First-principles data

With r2SCAN+D3(BJ), we obtain for beta-acetonitrile (C2H3N) in Cmc21 (+4.5% uniaxial strain along [010]) a volume per atom of 10 Å^3/atom. In the lab, unstrained C2H3N (Cmc21) shows a volume of 10.74 Å³/atom (206 K, diffraction).
With DFT (PBEsol), we obtain for ScHf2Fe9 in R-3m, #166 (-4.5% uniaxial strain along [0001]) a volume per atom of 13 Å^3/atom.